Task: estimate the PET-MAD-S 1.6 (machine-learned potential) result for CuGaGe (space group P4/nmm).
Answer: lowest optical-branch frequency at the BZ center (negative for an imaginary mode) 75.88 cm-1

Q: What does r2SCAN meta-GGA give for lead titanate (space group P2₁/m) (biaxially strained by -3% in the (100) plane)?
A: The longest O bond length in the first coordination shell is 2.010 Å and the strain perpendicular to the (100) plane is 2.551 %.

Q: What does HSE06 hybrid DFT give for CsCl-type iron monosilicide (biaxially strained by -2% in the (110) plane) (remark: doubtful: the average over energy may be far from the value at the Fermi level itself, and can even change the other way)?
A: The density of states within about 0.2 eV of the Fermi energy is 0.063 states/eV per atom.

Q: What does PET-MAD-S 1.6 (machine-learned potential) give for TiVAl2 (space group I4/mmm) (remark: without LO-TO splitting)?
A: The top zone-centre optical mode is 338 cm-1.

Q: What does r2SCAN meta-GGA give for chalcopyrite CdSnAs2 (space group I-42d)?
A: The lowest optical-branch frequency at the BZ center (negative for an imaginary mode) is 44.46 cm-1, the κl,avg (300 K) is 9.132 W/(m K), the phonon thermal conductivity κph in the plane normal to c at 300 K is 9.099 W/(m K), the lattice contribution to the c-axis thermal conductivity at 300 K is 9.198 W/(m K) and the lattice thermal conductivity (κxx + κyy + κzz)/3 at 300 K with one isotope per element is 9.289 W/(m K).
In experiments on it, the thermal conductivity is 4 W/(m K) (chalcopyrite, 300 K) and the thermal conductivity is 4 W/(m K) (298 K).

Q: What does HSE06 hybrid DFT give for Ca₂Al₂S₅ (space group Ima2)?
A: The me* is 0.42 mₑ.

Q: What does DFT (PBEsol) give for Cd₂ZrO₄ (space group Imma)?
A: The lowest optical-branch frequency at the BZ center (negative for an imaginary mode) is 44.49 cm-1, the average ε∞ is 4.894 and the direction-averaged n(0) is 2.212.

Q: What does HSE06+BSE give for GaAl₂N₃ (space group Cmc2₁)?
A: The index of refraction at 589 nm (excitons included) is 2.220.
As measured, GaAl2N3 (alloy, P63mc) has a refractive index of 2.174 (film, in the basal plane, prism coupling at 632.8 nm).

Task: estimate the DFT (PBEsol) result for CaZnSbH (space group R3̄m).
Answer: incompressibility 49 GPa

Q: What does mBEEF give for Cd₄Sn₂SeTe₅ (space group P3m1)?
A: The average volume per atom is 28.4 Å^3/atom.

Q: What does vdW-DF give for tin monosulfide (space group Cmc2₁) (at p = 1 GPa)?
A: The calculated electronic band gap is 1.06 eV.
As measured, SnS (alpha-SnS, orthorhombic Pnma) at ambient pressure has a band gap of 1.05 eV.

Task: estimate the SOGGA result for RuCuP (space group F4̄3m).
Answer: incompressibility 220 GPa

Q: What does CHGNet 0.3.0 (machine-learned potential) give for germanium carbide (space group P6̄m2) (biaxially strained by -1% in the (0001) plane)?
A: The lowest optical-branch frequency at the BZ center (negative for an imaginary mode) is 59.42 cm-1.

Q: What does HSE06 hybrid DFT give for Co2CuAl (space group I4/mmm) (remark: doubtful: the cell isn't fully relaxed; without LO-TO splitting)?
A: The top zone-centre optical mode is 567 cm-1.

Q: What does PET-OMAD-S (machine-learned potential) give for Ti₂MoSi₆ (space group C222)?
A: The VRH shear modulus G is 111.8 GPa, the Young's modulus E in the Hill approximation is 270.6 GPa, the VRH Poisson's ratio is 0.210, the longitudinal sound velocity vl (polycrystalline) is 7.886 km/s, the S-wave velocity of the polycrystalline material is 4.777 km/s and the θD from the mean sound velocity is 659.0 K.

Q: What does DFT (PBEsol) give for RuZn6 (space group Fm-3m)?
A: The room-temperature resistivity is 41.5 micro-ohm cm.

Q: What does HLE17 give for B5P2AsBi2 (space group C2)?
A: The hole effective mass (harmonic mean over directions) is 0.321 mₑ.

Q: What does DFT (PBEsol) give for MgBe3Se4 (space group P-43m)?
A: The formation energy is -0.83 eV per atom.

Q: What does DFT (PBEsol) give for ordered Zn₀.₇₅Hg₀.₂₅Se (space group Cm)?
A: The average volume per atom is 23.9 Å^3/atom.

Q: What does DFT (PBEsol) give for TaNbSi₃As (space group Cm)?
A: The lowest optical-branch frequency at the BZ center (negative for an imaginary mode) is 95.56 cm-1.

Task: estimate the HSE06 hybrid DFT result for ScTi₂N₃ (space group P3̄m1).
Answer: density of states within about 0.2 eV of the Fermi energy 0.237 states/eV per atom, VRH shear modulus G 190.8 GPa, Young's modulus E in the Hill approximation 465.2 GPa, stiffness matrix element C11 514.0 GPa, stiffness matrix element C12 141.0 GPa and stiffness matrix element C13 159.2 GPa

Task: estimate the PET-OMat-S (machine-learned potential) result for AgTaSe₃ (space group Cmcm) (remark: without LO-TO splitting).
Answer: top zone-centre optical mode 226 cm-1

Task: estimate the HSE06 hybrid DFT result for CsCdAs (space group C2/m) (cell parameters taken from CsZnAs).
Answer: calculated electronic band gap 0.89 eV

Task: estimate the DFT (PBEsol) result for CaScZnGa (space group F4̄3m).
Answer: stiffness matrix element C44 53.30 GPa, directionally averaged bare plasma frequency 3.827 eV, ρ × λ (directional average) 17.56 10⁻¹⁶ Ω m², VRH Poisson's ratio 0.237, longitudinal sound velocity vl (polycrystalline) 4.961 km/s and S-wave velocity of the polycrystalline material 2.912 km/s

Q: What does SOGGA11 give for B₂PAs (space group P4̄m2) (at p = 4 GPa) (remark: doubtful)?
A: The average ε∞ is 10.03 and the direction-averaged n(0) is 3.167.

Q: What does G0W0+BSE give for Sn₂HfSiO₆ (space group R3) (biaxially strained by -3% in the (0001) plane)?
A: The lowest bright exciton energy is 4.361 eV and the index of refraction at 589 nm (excitons included) is 2.178.

Q: What does DFT-LDA give for KSnFI₂ (space group P2₁/m) (biaxially strained by +1.5% in the (001) plane)?
A: The calculated min. direct gap is 2.337 eV.

Q: What does r2SCAN meta-GGA give for ordered Si₀.₅Sn₀.₂₅Ge₀.₂₅ (space group Cc) ([001] axis strained uniaxially by +2%)?
A: The average volume per atom is 24.3 Å^3/atom.

Q: What does SevenNet-l3i5 (machine-learned potential) give for TiOsTl₂ (space group F4̄3m)?
A: The formation energy is 0.52 eV per atom.

Task: estimate the SevenNet-l3i5 (machine-learned potential) result for Y₆Zn₃Al₂Ga (space group Immm).
Answer: average volume per atom 23.3 Å^3/atom

Q: What does PET-MAD-S 1.6 (machine-learned potential) give for ZnC₄H₄Se₂S₂ (space group C2)?
A: The formation energy is -0.02 eV per atom.

Task: estimate the r2SCAN+D3(BJ) result for Zn₃Al₂S₅Se (space group R3) (-1.5% biaxial strain parallel to (0001), zero out-of-plane strain).
Answer: calculated electronic band gap 3.06 eV